DFT results

formula  space group  system  functional  result  experimental value
bis-boronic acid (H4B2O4)  P21/c  -  DFT (r2SCAN)  energy of cohesion 4.73 eV/atom  -
potassium iodide (KI)  Fm-3m  -  vdW-DF-cx  incompressibility 11 GPa  bulk modulus 11.51 GPa (NaCl structure, ultrasonic)
tetragonal palladium sulfide  -  -  hybrid DFT (HSE06)  formation energy per atom -0.53 eV/atom  formation enthalpy -75 kJ/mol
BaO11V6  P63/mmc  -  optB88-vdW  net magnetization 0.56 μB per atom  -
spinel-type potassium zinc cyanide  -  -  DFT (PBEsol)  mean atomic volume 22.0 Å3/atom  volume 22.41 Å³/atom (diffraction)
A15 niobium-germanium  -  -  r2SCANh  Debye temperature TD 346 K  Debye temperature 302 K (calorimetric, crystalline, low-temperature limit)
Na2Ti2As2O  I4/mmm  -  LAK  formation energy per atom -1.38 eV/atom  -
Cr2(SO4)3  R-3  -  r2SCAN0  a-axis lattice constant 8.124 Å; lattice parameter c 21.946 Å  a = 8.124, c = 21.944 Å (diffraction)
scheelite-type hafnium germanate  -  -  revTPSS  orientation-averaged shear modulus G 94.8 GPa; effective isotropic Young modulus Y 251 GPa; isotropic Poisson ratio ν 0.322; elastic constant C11 428 GPa; elastic constant C12 181 GPa; elastic constant C13 142 GPa  -
orthorhombic lanthanum gallate  -  -  optB88-vdW  orientation-averaged shear modulus G 79.2 GPa; effective isotropic Young modulus Y 204 GPa; isotropic Poisson ratio ν 0.290; elastic constant C11 243 GPa; elastic constant C12 104 GPa; elastic constant C13 106 GPa  -
monoclinic lanthanum phosphate  -  -  DFT (PBEsol)  a-axis lattice constant 6.465 Å; lattice parameter c 8.240 Å  a = 6.839, b = 7.075, c = 6.508 Å (monazite, P21/n setting, powder XRD, on the paper's own axes)
CsLaO12P4  P21  -  r2SCANh  formation energy per atom -2.70 eV/atom  -
enargite-type copper thiophosphate  -  with r2SCAN cell and atomic positions  CAM-B3LYP  theoretical minimum direct band gap 5.19 eV  -
Mn5O12Si3 garnet  -  -  PBE0  net magnetization 1.15 μB per atom  -
trichromium silicide (Cr3Si)  Pm-3n  -  revPBE  m_spin(Cr) 0.00 μ_B  -
AlB2-type terbium diboride  -  -  optB86b-vdW  mean atomic volume 12.2 Å3/atom  volume 12.20 Å³/atom (diffraction)